Simulation summary

When a (101)-oriented Rh2Cu surface in I4/mcm (5.5 Å thick film) is calculated with MACE-MPA-0 (machine-learned potential), the surface energy γ is 1.5 J/m2. We ran PBE0 on substitutional Na on the Sr site (Na_{Sr}) in SrInAs in P3m1 (x_Na = 16.7%) (remark: doubtful) and found that its total spin magnetic moment of the cell is 0.500 μB and its largest on-site spin moment is 0.025 μB. We ran DFT (PBE) on a neutral Cd vacancy (next to 4 Te) in Cd4SSeTe2 in P3m1 (32-atom cell, from the pure elements) and found that its E_f is 2.1 eV. When NaTi2O4 in Fd-3m is calculated with DFT (PBEsol), the formation enthalpy is -2.8 eV atom⁻¹. We ran PET-OMAD-S+D3(BJ) (machine-learned potential) on a neutral Se-on-S antisite in MoSSe in Pnma (24-atom cell, from the pure elements) and found that its E_f is 0.6 eV. We ran HSE06@PBE on a neutral Al-on-Ga antisite (Al_{Ga}) (6-fold site) in GaAlO3 in P1 (30-site supercell) and found that its calculated width of the largest electronic gap close to EF is 5.138 eV and its calculated energy gap between occupied and unoccupied states is 5.138 eV. In experiments on GaAlO3 (alloy, R-3c), the band gap is 6.45 eV (film, XPS energy-loss onset). When a 2D form of ZrSn2S6 in C2/m (2 monolayers) is calculated with PBE+D3(BJ), the mean NN distance is 2.564 angstrom, the thickness t measured between outermost atomic centres is 8.815 angstrom and the average layer spacing d_avg is 5.830 angstrom. We ran DFT (PBE) on a (10-10)-oriented HfZr2CN2 surface in P-3m1 (11.2 Å thick film) and found that its average DOS within approximately ±0.2 eV of the Fermi level is 0.323 states/eV per atom. We ran DFT (PBEsol) on Hf3VO8 in C222 and found that its largest on-site spin moment is 0.973 μB. When a (11-20)-oriented HfMoN2 surface in P-6m2 (7.3 Å thick film) is calculated with DFT (PBE), the average DOS within approximately ±0.2 eV of the Fermi level is 0.547 states/eV per atom. When BaSrTiSnO6 in I-4 is calculated with DFT (PBEsol), the formation enthalpy is -2.8 eV atom⁻¹. We ran PBE+D3(BJ) on the (110) surface of MgAgSb in F-43m (9.2 Å film) and found that its electron work function is 4.1 eV.